DFT results

K2N6NiO12Pb (Fm-3, cubic), carbon atom occupying a nitrogen lattice site, 1 in 12 by GGA-PBEsol -> net spin moment of the cell 3 μB, largest spin moment on one atom 1.352 μB
Fe2Si4Zr3, (010)-oriented film, about 8 Å thick (on the ordered crystal's own axes) by r²SCAN -> theoretical band gap 0.00 eV
TiAl8 (I4/mmm), (110) surface, 12.2 Å film by GGA-PBEsol -> theoretical band gap 0.00 eV
Cr3N2 (R-3c, rhombohedral), (0001)-oriented surface, 4.7 Å film by GGA-PBEsol -> work function 5.61 eV
Ni4O8Sr (R-3m, rhombohedral) by r²SCAN (remark: doubtful: it includes the strain energy of another functional's geometry) -> formation energy -1.39 eV per atom
I3Pu (Cmcm, orthorhombic), freestanding sheet, 1 layer by LDA+U+SOC (remark: doubtful: differences from other cells or methods may come from unequal k-meshes, smearings or other settings) -> largest spin moment on one atom 4.741 μB, largest orbital moment on one atom, in size 1.726 μB
CGe3Si4 (P3m1, trigonal), boron atom occupying a carbon lattice site, 1 in 4 by r²SCAN -> lattice constant a 3.701 Å, lattice constant c 12.49 Å, mean distance from the doped site to its nearest neighbour 2.023 Å, change in volume per atom 0.371 %
ordered Hf0.75Ti0.25P, (11-20)-oriented film, about 7 Å thick, with As for the outermost P by HSE -> theoretical band gap 0.00 eV
ordered TiPtSe3.5Te0.5 (Pm, monoclinic) by HSE -> density of states within about 0.4 eV of the Fermi level 0.194 states/eV per atom
CaIr2Zn4 (I4/mmm, tetragonal), (101)-oriented surface, 4.1 Å film by GGA-PBEsol -> surface energy 1.50 J/m²
Co3PdNi (Cmcm) by BEEF-vdW -> density of states within about 0.4 eV of the Fermi level 0.974 states/eV per atom, spin polarisation near the Fermi level -65.50 %, largest spin moment on one atom 1.768 μB
Hf5N6Y (C2/m, monoclinic), (010)-oriented surface, 9.6 Å film by HSEsol -> density of states within about 0.2 eV of the Fermi level 0.336 states/eV per atom
F6NiPd (R-3, rhombohedral) by r²SCAN -> volume 11.6 Å³ per atom
NiTi2Zn5 (I4/mmm, tetragonal), (100)-oriented surface, 9.6 Å film by LDA -> magnetic moment 0.00 μB per atom
ordered In0.6Ga0.2Al0.2Sb (Imm2, orthorhombic), (100)-oriented surface, 4.5 Å film by HSE -> mean distance to the nearest neighbour 2.697 Å, distance between the film's outermost nuclei 3.281 Å, shortest distance between two atoms 2.614 Å
CuNiTe, (001)-oriented film, about 12 Å thick (on the ordered crystal's own axes), with Fe for the outermost Cu by GGA-PBEsol -> mean distance to the nearest neighbour 2.519 Å, height between the outermost atoms 9.386 Å, distance from a replaced site to the nearest atom of the rest of the film 2.444 Å
ordered Zr0.5Ti0.5Se2 (P2/m, monoclinic) by r²SCAN -> density of states within about 0.4 eV of the Fermi level 0.177 states/eV per atom
η-O3U by SevenNet-l3i5 (machine-learned potential) -> formation energy -3.00 eV per atom; vs measured: O3U (phase not stated): formation enthalpy -1263.6 kJ/mol (298 K)
ordered Mg0.4Cd0.4Zn0.2S (Imm2, orthorhombic) by HSE -> formation energy -1.13 eV per atom
Si2Ta2Zr (P4/mbm, tetragonal), (101)-oriented surface, 9.3 Å film by r2SCAN+D3(BJ)-ATM+SOC -> density of states within about 0.2 eV of the Fermi level 0.552 states/eV per atom
In3Ir4O14Y (R-3m, rhombohedral) by GGA-PBEsol -> bulk modulus 204 GPa
Cs2IrO6Pd (P-3m1, trigonal), neutral cesium monovacancy, 30-atom cell, from the pure elements by PET-OMat-S (machine-learned potential) (remark: not the ground state) -> formation energy 4.03 eV
InO3Y (P6_3cm, hexagonal), hafnium atom occupying an yttrium lattice site (site 2 of 2), 1 in 6 by HSE -> theoretical widest gap near the Fermi level 3.126 eV, theoretical gap between filled and empty levels 0.000 eV; vs measured: undoped InO3Y (P63cm): band gap 3.8 eV (powder, diffuse reflectance edge)
RuNi8 (I4/mmm), (110) surface, 10.5 Å film by HSE (remark: doubtful: it includes the strain energy of another functional's geometry) -> surface energy 1.67 J/m²